Formula, Symmetry, Case, experiment, Functional, Remark, Result
LiPdH, P4/mmm, "neutral Li vacancy, 48-atom cell, from the pure elements", -, HSE06, doubtful: it includes the strain energy of another functional's geometry, energy of formation 0.9 eV
In4SnO8, "C2/m, monoclinic", -, -, revPBE0, -, calculated largest eigenvalue gap in the neighborhood of the Fermi level 3.502 eV; calculated E_gap (HOMO-LUMO) 3.502 eV
Ga3Al2N2As3, "R3m, rhombohedral", -, -, HSE06, -, density of states within about 0.2 eV of the Fermi energy 0.059 states/eV per atom
tantalum diboride (TaB2), "I4_1/amd, tetragonal", "(100) surface plane, 6.4 Å film", -, PET-MAD-S 1.6 (machine-learned potential), -, γ_surf 2.6 J/m²
LaCuO3, "Ama2, orthorhombic", -, LaCuO3 (P4/mmm): volume = 11.59 Å³/atom (diffraction), MACE-MPA-0 (machine-learned potential), -, volume 14 Å³/atom
In4Bi2SeS7, Cm, -, -, r2SCAN, -, density 5.288 g/cm3; mean nearest-neighbour (NN) spacing 2.638 Å; a-axis lattice constant 14.00 Å; unit cell dimension b 7.976 Å; c-axis lattice parameter 8.157 Å; conventional-cell β 125.5 degrees
NaBaHgBi, "F-43m, cubic", "neutral native Ba interstitial, 32-atom cell, from the pure elements", -, optB88-vdW, doubtful: it includes the strain energy of another functional's geometry, energy of formation 1.1 eV
chalcopyrite silver gallium ditelluride, -, "Ge atom occupying a Te lattice site, 1 in 16", "undoped AgGaTe2 (chalcopyrite, I-42d): band gap = 1.32 eV (direct)", HSE06, "doubtful: the k-points may have missed a band edge, or a crossing of bands", calculated largest eigenvalue gap in the neighborhood of the Fermi level 0.724 eV; calculated E_gap (HOMO-LUMO) 0.724 eV
Zn3STe2, C222, "Al substituting for Zn (next to 4 Te), 1 in 12", -, r2SCAN, -, a-axis lattice constant 4.220 Å; unit cell dimension b 7.002 Å; c-axis lattice parameter 9.476 Å; average bond length at the dopant site (4 nearest neighbors) 2.681 Å; relative variation of the volume per atom 1.107 %
MgHf2Ni4Al(10-10), "P-3m1, trigonal", 10.7 Å film, -, HSE06, doubtful: it includes the strain energy of another functional's geometry, γ_surf 2.3 J/m²
TiNb2CN2(110), "I4/mmm, tetragonal", 4.3 Å film, -, HSE06, doubtful, density of states within about 0.2 eV of the Fermi energy 0.370 states/eV per atom
Ti2NAs(11-20), "R3m, rhombohedral", 4.7 Å film, -, r2SCAN, -, ionization potential 4.2 eV
Pt5SnP, "P4/mmm, tetragonal", "neutral Pt-site vacancy (11-fold site), 28-atom cell, from the pure elements", -, r²SCAN+SOC, doubtful: it includes the strain energy of another functional's geometry, energy of formation 0.4 eV
Ga5AlN6, "Pmm2, orthorhombic", "Hg atom occupying a Ga lattice site (site 1 of 3), 1 in 20", -, r2SCAN, -, a-axis lattice constant 3.182 Å; unit cell dimension b 9.537 Å; c-axis lattice parameter 4.510 Å; average bond length at the dopant site (4 nearest neighbors) 2.205 Å; relative variation of the volume per atom 1.724 %
AlIn4GaP4As2, "Cm, monoclinic", -, -, MVS, -, electron band mass 0.16 mₑ
La8Zn(110), "I4/mmm, tetragonal", 22.6 Å film, -, HSEsol, -, calculated electronic band gap 0.0 eV